Simulation summary

1. TlMgO6I in #149: r2SCAN+rVV10 mean atomic volume 12.0 Å3/atom
2. W-Zn-Al compound WZnAl2 in #119, +1% biaxial strain in the (001) plane: SOGGA frequency of the lowest Γ-point optical mode (negative values denote imaginary frequencies) 142.0 cm-1
3. Al in Im-3m: r2SCAN mean atomic volume 16.2 Å3/atom [experiment: Al (Fm-3m): volume = 16.41 Å³/atom (diffraction)]
4. Ca3Cd2P4 in C2/m: r2SCAN frequency of the lowest Γ-point optical mode (negative values denote imaginary frequencies) 75.76 cm-1
5. calcium palladium selenide (Ca2PdSe) in #166: r2SCAN frequency of the lowest Γ-point optical mode (negative values denote imaginary frequencies) 92.04 cm-1, average κL at 300 K 1.904 W/m·K, 300 K lattice thermal conductivity (LTC) transverse to the c axis 1.747 W/m·K, c-axis lattice thermal conductivity at 300 K 2.217 W/m·K, lattice thermal conductivity (κxx + κyy + κzz)/3 at 300 K with one isotope per element 1.933 W/m·K
6. GaIn3P3As in #160: HSEsol computed minimum direct band gap 0.888 eV
7. Ga2HgS2Se2 in #5: r2SCAN mean atomic volume 24.5 Å3/atom
8. Co2RuSi2 in I4/mmm, +2% biaxial strain in the (001) plane, other dimensions held: r2SCAN+SOC density of states N(E) averaged over approximately EF ± 0.2 eV 0.540 states/eV per atom, maximum spin magnetic moment on a single atom 1.343 μB, max. abs. orbital moment on a single atom 0.041 μB
9. cesium lithium aluminum chloride (Cs2LiAlCl6) in #164: r2SCAN+SOC (remark: doubtful: it includes the strain energy of another functional's geometry) ΔEf -2.11 eV/atom
10. VMo5 in Cmmm: HSE06 mean atomic volume 15.0 Å3/atom
11. Ru-Pt-Rh-Al compound RuPt2RhAl2 in #115: PBEsol (remark: doubtful: the cell is unstable against strain in DFT) elastic tensor component C11 155.3 GPa, elastic tensor component C12 192.1 GPa, elastic tensor component C13 176.9 GPa, elastic tensor component C33 218.8 GPa, elastic tensor component C44 12.50 GPa
12. Ta-V-W compound TaV4W in #216: PET-OMat-S (machine-learned potential) (remark: without LO-TO splitting) top zone-centre optical mode 405 cm-1
13. Ti3S4Te2 in #156: r2SCAN (remark: doubtful: it includes the strain energy of another functional's geometry) ΔEf -1.29 eV/atom
14. Li-Nb-Ir-Tl compound LiNbIrTl in #216: BLYP mean atomic volume 17.4 Å3/atom
15. strontium hafnium vanadium oxide (SrHfV2O8) in #12, +1.5% uniaxial strain along [001]: r2SCAN (remark: without LO-TO splitting) top zone-centre optical mode 971 cm-1
16. manganese silicide (MnSi2) in #181: HSE06 (remark: doubtful: the run may have ended in a false, metastable or unconverged electronic or spin state) ΔEf 0.22 eV/atom
17. chromium tungsten antimonide (Cr3WSb8) in #89: LDA magnetic moment per atom 0.62 μB per atom
18. WMo3Se4Te4 in P3m1, +3.38% shear strain between [1-100] and [11-20]: HSE06+D3(BJ) computed minimum direct band gap 0.784 eV
19. tantalum niobium carbide (TaNbC2) in #141: LDA density of states N(E) averaged over approximately EF ± 0.2 eV 0.348 states/eV per atom
20. CaAuLi in Imm2, at 3 GPa: r2SCAN mean atomic volume 20.6 Å3/atom
21. Co-Pd-Mn compound Co3PdMn4 in #229: PBEsol compression modulus 197 GPa
22. ZnMgGeS4 in #82: WC ΔEf -0.86 eV/atom
23. Pd-In compound Pd3In in #221, -1.6% uniaxial strain along [110]: SevenNet-0 (machine-learned potential) (remark: without LO-TO splitting) top zone-centre optical mode 173 cm-1
24. Mg2ZrS2O2 in Cm: PBEsol isotropic aggregate VP 6.276 km/s, vt (polycrystal) 3.094 km/s, θD from elastic constants 399.0 K